Computed values

We ran PBE+D3(BJ) on W3VS2Se6 (P3m1) and found that its average volume per atom is 19.0 Å³/atom.
We ran PW91 on PbAu2O4 (I41/a) and found that its average volume per atom is 14.7 Å³/atom.
When YSbGa4Al2N8 (#119) is calculated with PET-OMat-S (machine-learned potential), the average volume per atom is 13.1 Å³/atom.
When AlTlNi6N2 (#123) (+2.25% equibiaxial strain in (001)) is calculated with r2SCAN, the average volume per atom is 11.3 Å³/atom.
We ran PBE on Mg2ScV (Pmmm) (spins ferromagnetic) and found that its average volume per atom is 20.7 Å³/atom.
We ran PET-MAD-S 1.6 (machine-learned potential) on ZrHfSiGeO8 (#119) (+3.6% equibiaxial strain in (001)) and found that its average volume per atom is 11.9 Å³/atom.
When In6Se7 (P21) is measured, the volume is 25.55 Å³/atom (diffraction). When In6Se7 (#11) is calculated with PBEsol, the average volume per atom is 25.3 Å³/atom.
Experimentally, unstrained SiO2 (C2221) has a volume of 15.08 Å³/atom (diffraction). When orthorhombic tridymite (SiO2) (C2221) (+1% biaxial strain in the (100) plane) is calculated with non-SCC DFTB (tight binding), the average volume per atom is 14.3 Å³/atom.